Calculated properties

(010) Ba2Zn2PAsO surface [Cm, monoclinic], 10.1 Å film by PBEsol => theoretical minimum direct band gap 0.908 eV
ZrS2IBr [P-1, triclinic], sheet, 2 layers by HSE06+D3 => theoretical minimum direct band gap 2.377 eV
Hg3ZnTe4 [I-42m], (100) surface, 9.6 Å film by r2SCAN+D3(BJ)-ATM => theoretical minimum direct band gap 1.432 eV
MgZnO2 [I41/amd], (001) surface, 4.3 Å film by HSEsol => theoretical minimum direct band gap 4.181 eV; vs observed: MgZnO2 (alloy, P63mc): band gap = 4.5 eV (film)
Ga4SeS3 [C2/m] by HSE06+D3 => theoretical minimum direct band gap 2.454 eV
(010) CdZn2Se3 surface [Cc, monoclinic], 18.4 Å film by HISS => theoretical minimum direct band gap 2.661 eV
Sc2In2GaN5 [Immm], (010) surface, 6.8 Å film by r2SCAN => theoretical minimum direct band gap 1.151 eV
strontium titanium oxide (SrTiO3) [R-3, rhombohedral], (10-11) surface, 13.3 Å film by HSE06 => theoretical minimum direct band gap 4.765 eV; vs observed: bulk SrTiO3 (cubic perovskite, Pm-3m): smallest direct gap = 3.75 eV
(110) PbSn2SSe2 surface [I4/mmm, tetragonal], 14.8 Å film by sX-LDA => theoretical minimum direct band gap 0.237 eV
(100) ordered In0.8Ga0.2P surface [I-4m2, tetragonal], 6.1 Å film by HSE06 => theoretical minimum direct band gap 1.513 eV; vs observed: bulk In0.8Ga0.2P (alloy, F-43m): band gap = 1.54 eV (single crystal, 300 K, direct, absorption)
cadmium hexafluorozirconate (CdZrF6) [Fm-3m, cubic], (001) surface, 16.9 Å film by HSEsol => theoretical minimum direct band gap 7.769 eV
HfFeRhAl [F-43m, cubic] by HSE06 (remark: doubtful) => theoretical minimum direct band gap 1.103 eV
(010) MgCu2SiSSe3 surface [Cm, monoclinic], 11.9 Å film by PBEsol => theoretical minimum direct band gap 1.573 eV
Cu2HgSiSSe3 [Cm, monoclinic] by PBEsol (remark: doubtful: the gap is so narrow that the bands may be crossed or inverted) => theoretical minimum direct band gap 0.128 eV
(100) Ge5Si surface [P21/m, monoclinic], 13.8 Å film, hydrogen-capped by HSE06 => theoretical minimum direct band gap 1.617 eV, surface energy referenced to the bulk and molecular H2 0.426 J/m²
(110) RuOsTe4 surface [P2/m, monoclinic], 12.8 Å film by SG4 => theoretical minimum direct band gap 0.378 eV
ZrSn2S6 [P-31m, trigonal], sheet, 3 layers by HSE06+D3 => theoretical minimum direct band gap 1.820 eV
aluminium oxide (Al2O3) [P21/c, monoclinic], (010) surface, 18.0 Å film by HSE12s => theoretical minimum direct band gap 5.226 eV; vs observed: bulk Al2O3 (α, R-3c): band gap = 8.8 eV (300 K)
(101) Tl2SeI4 surface [I4/mmm, tetragonal], 5.9 Å film by LDA => theoretical minimum direct band gap 1.420 eV
SnZnTe2 [P63mc, hexagonal] by HSE06+D3(BJ) => theoretical minimum direct band gap 0.825 eV
ZnGePAs [Cc], (010) surface, 3.9 Å film by HSE06 => theoretical minimum direct band gap 1.864 eV
phosphorus(V) bromide (PBr5) [Pbcm, orthorhombic], (010) surface, 8.8 Å film by r2SCAN => theoretical minimum direct band gap 2.227 eV
InPbClI2 [Cmcm, orthorhombic], sheet, 3 layers by rVV10 => theoretical minimum direct band gap 2.204 eV
NaMg2AlS4 [I-42m, tetragonal] by OFR2 => theoretical minimum direct band gap 3.574 eV
(101) scheelite-type calcium molybdenum oxide surface [I41/a, tetragonal], 14.2 Å film by AM05 => theoretical minimum direct band gap 3.648 eV; vs observed: bulk CaMoO4 (tetragonal scheelite, I41/a): band gap = 4.5 eV (single crystal, optical absorption)
(010) ordered Cd0.2Hg0.8Se0.2Te0.8 surface [Imm2, orthorhombic], 6.8 Å film by r2SCAN => theoretical minimum direct band gap 0.743 eV
ordered Hf0.5Ti0.5S0.5Se1.5 [Pm, monoclinic], sheet, 3 layers by HISS+SOC => theoretical minimum direct band gap 0.815 eV
(010) Na4TlI5 surface [Immm, orthorhombic], 6.6 Å film by HISS+SOC => theoretical minimum direct band gap 4.247 eV
KCN [Cc], (010) surface, 4.4 Å film by HSE12 => theoretical minimum direct band gap 7.365 eV
(101) Cd2GeSe4 surface [I-42m, tetragonal], 21.0 Å film by HISS => theoretical minimum direct band gap 2.845 eV
(010) Sn2Te5 surface [C2/m, monoclinic], 8.6 Å film by HSE06 => theoretical minimum direct band gap 1.256 eV
(11-20) Ca2AsI surface [R-3m, rhombohedral], 4.3 Å film by HISS+SOC => theoretical minimum direct band gap 2.334 eV